We ran GGA-PBEsol on SbSe5 in P2/m and found that its density of states within about 0.4 eV of the Fermi energy is 0.326 states/eV per atom and its highest Γ-point phonon frequency of the simulation cell is 205.5 cm-1. When B2AsN in P-4m2 is calculated with DFT-LDA, the lowest zone-center optical phonon frequency (negative if imaginary) is 312.4 cm-1. When RbKNaP in P6_3mc is calculated with HISS, the calculated minimum direct band gap is 1.180 eV. When Hf2Cl4IBr3 in P1 is calculated with HSE06+D3, the highest Γ-point phonon frequency of the simulation cell is 297.6 cm-1 and the ΔH_mix relative to HfCl2Br2 (P2/c) and HfCl2I2 (P2/c) is 1.162 meV/atom. When Sr2Mg3Ga in R-3m is calculated with r²SCAN, the a is 6.215 Å, the length of lattice vector c is 15.38 Å, the mass density is 3.079 g/cm^3, the mean nearest-neighbour (NN) spacing is 3.287 Å and the mean Sr–neighbor distance (16 nearest neighbors) is 3.697 Å. We ran r²SCAN on alpha-titanium in P6_3/mmc (-2.4% strain applied along the [1-100] axis) and found that its calculated VBM–CBM gap is 0.0 eV. Experiment gives unstrained Ti (P63/mmc) a band gap of 0 eV (a metal, no gap). We ran PET-MAD-S 1.6 (machine-learned potential) on PbSe (lead selenide) in R3m (remark: without LO-TO splitting) and found that its highest Γ-point phonon frequency is 169 cm-1. When NaScGeO4 in I-4 is calculated with GGA-PBEsol (remark: without LO-TO splitting), the highest Γ-point phonon frequency is 812 cm-1. We ran BLYP on MgHg3RhNi in C2/m (at 12 GPa) and found that its density of states within about 0.2 eV of the Fermi energy is 0.415 states/eV per atom. We ran vdW-DF-cx on CuSn2 in Fm-3m and found that its volume per atom is 22 Å³ per atom. When Li2MnSnSe4 in I-4 (-3% biaxial strain parallel to (001)) is calculated with PBEsol+U+SOC, the maximum atom-resolved spin moment is 4.561 Bohr magnetons and the maximum absolute local orbital moment is 0.006 Bohr magnetons. When NbMoCN in R3m (at 10 GPa) is calculated with PET-OMAD-S (machine-learned potential), the lowest zone-center optical phonon frequency (negative if imaginary) is 185.9 cm-1. We ran DFT-LDA on NiGaSn in F-43m and found that its elastic tensor component C44 is 46.74 GPa, its ν_VRH is 0.324, its longitudinal acoustic velocity (polycrystalline average) is 4.644 km/s, its polycrystalline shear wave velocity is 2.371 km/s and its Debye temperature (elastic) is 310.8 K. When Ti2Rh4SiGe in Cmmm is calculated with GGA-PBEsol, the d_max from Si to its first coordination shell is 2.775 Å. When CoAuBi3 in P2_1/m (+2% biaxial strain parallel to (001)) is calculated with PET-OMat-S (machine-learned potential), the lowest zone-center optical phonon frequency (negative if imaginary) is 25.27 cm-1. We ran GGA-PBEsol on YSc2In3N6 in P3m1 (remark: without LO-TO splitting) and found that its highest Γ-point phonon frequency is 601 cm-1.